Simulation summary

1. tetragonal V-W-Ru compound V4WRu in P4/mmm, no. 123: OFR2 density of states within about 0.2 eV of the Fermi level 0.621 states/eV per atom
2. Ga3NAs2 in P3m1: revTPSS density of states within about 0.2 eV of the Fermi level 0.100 states/eV per atom
3. tetragonal Sc-Pd-Ag compound ScPdAg in I4mm, no. 107, in the ScAuAg lattice: LDA density of states within about 0.2 eV of the Fermi level 0.604 states/eV per atom, mean Fermi velocity 4.168 10⁵ m/s
4. tetragonal tantalum tungsten germanide (TaWGe) in P4/nmm, no. 129, in the TaVGe lattice: r2SCAN density of states within about 0.2 eV of the Fermi level 0.497 states/eV per atom, Drude plasma energy (mean over directions) 5.176 eV, Drude plasma energy (in the basal plane) 5.963 eV, Drude plasma energy (along c) 3.042 eV, resistivity times mean free path, ρλ (mean over directions) 10.86 10⁻¹⁶ Ω m², resistivity times mean free path, ρλ (in the basal plane) 8.510 10⁻¹⁶ Ω m²
5. tetragonal Sc-Zr-Cd-Zn compound ScZrCdZn in P4mm, no. 99: TM density of states within about 0.2 eV of the Fermi level 0.838 states/eV per atom, mean Fermi velocity 2.253 10⁵ m/s
6. MgAgSe2O6 in C2/m, +2.4% uniaxial strain along [100], other dimensions held: SCAN density of states within about 0.2 eV of the Fermi level 0.234 states/eV per atom
7. rhombohedral Nb-Ru-Co compound Nb2Ru3Co in R-3m, no. 166, in the Nb2Fe3Co lattice: PBEsol density of states within about 0.2 eV of the Fermi level 0.988 states/eV per atom
8. Ca2N2H in C2/c: LDA density of states within about 0.2 eV of the Fermi level 0.336 states/eV per atom
9. hexagonal zirconium palladium silicide (Zr6PdSi2) in P-62m, no. 189: mBEEF density of states within about 0.2 eV of the Fermi level 0.997 states/eV per atom
10. rhombohedral Y-Mo-Al compound Y2MoAl3 in R-3m, no. 166, in the Sc2MoAl3 lattice: HSEsol+SOC density of states within about 0.2 eV of the Fermi level 0.501 states/eV per atom
11. cubic Nb-Ir-Co compound NbIrCo4 in F-43m, no. 216: r²SCAN+rVV10 density of states within about 0.2 eV of the Fermi level 0.895 states/eV per atom, spin polarisation near the Fermi level -57.37 %, largest spin moment on one atom 1.936 μB
12. LaPdGa2Si in I4mm: rev-vdW-DF2 density of states within about 0.2 eV of the Fermi level 0.352 states/eV per atom
13. orthorhombic zirconium niobium tungsten phosphide (ZrNb2WP4) in Pmm2, no. 25, in the TaNb2WP4 lattice: r2SCAN density of states within about 0.2 eV of the Fermi level 0.329 states/eV per atom
14. cubic calcium gold silicide (Ca2AuSi) in Fm-3m, no. 225: PBEsol density of states within about 0.2 eV of the Fermi level 0.506 states/eV per atom, mean Fermi velocity 5.997 10⁵ m/s, Drude plasma energy (mean over directions) 4.979 eV, resistivity times mean free path, ρλ (mean over directions) 14.49 10⁻¹⁶ Ω m²
15. CoBi2O6 in P-31m, +0.8% uniaxial strain along [0001]: LDA+U density of states within about 0.2 eV of the Fermi level 0.185 states/eV per atom, spin polarisation near the Fermi level -93.59 %, largest spin moment on one atom 2.668 μB
16. tetragonal Si7C in P-4m2, no. 115: PBEsol density of states within about 0.2 eV of the Fermi level 0.059 states/eV per atom
17. hexagonal ruthenium molybdenum nitride (Ru2Mo3N5) in P-6m2, no. 187: r2SCAN density of states within about 0.2 eV of the Fermi level 0.606 states/eV per atom
18. orthorhombic Zr2CSi in Pmc21, no. 26: PBEsol density of states within about 0.2 eV of the Fermi level 0.250 states/eV per atom, shear modulus (Hill average) 91.60 GPa, Young's modulus (Hill average) 235.2 GPa, Poisson's ratio (Hill average) 0.284, longitudinal speed of sound in a polycrystal 6.859 km/s, transverse speed of sound in a polycrystal 3.769 km/s
19. rhombohedral indium lead antimonide (InPbSb2) in R-3m, no. 166: HSE06 density of states within about 0.2 eV of the Fermi level 0.493 states/eV per atom, mean Fermi velocity 9.312 10⁵ m/s, shear modulus (Hill average) 21.35 GPa, Young's modulus (Hill average) 56.46 GPa, elastic constant C11 82.83 GPa, elastic constant C12 32.07 GPa
20. NbZrCu2 in P4mm: r²SCAN+SOC density of states within about 0.2 eV of the Fermi level 0.421 states/eV per atom, mean Fermi velocity 4.666 10⁵ m/s
21. monoclinic calcium hafnium zirconium phosphide (Ca2HfZrP4) in P2/m, no. 10: HISS density of states within about 0.2 eV of the Fermi level 0.040 states/eV per atom
22. tetragonal Mg-Hf-Ga compound MgHfGa6 in P4/mmm, no. 123: LDA density of states within about 0.2 eV of the Fermi level 0.355 states/eV per atom
23. HfPdNi2Ge2 in P4mm, +3% biaxial strain in the (001) plane, other dimensions held: HSE06 density of states within about 0.2 eV of the Fermi level 0.661 states/eV per atom
24. body-centered tetragonal In: PBEsol density of states within about 0.2 eV of the Fermi level 0.432 states/eV per atom, mean Fermi velocity 15.31 10⁵ m/s, Drude plasma energy (mean over directions) 10.59 eV, Drude plasma energy (in the basal plane) 10.46 eV, Drude plasma energy (along c) 10.83 eV, resistivity times mean free path, ρλ (mean over directions) 7.146 10⁻¹⁶ Ω m²; vs experiment: plasma energy 10.9 eV (unrestricted Drude plus two-Lorentz fit)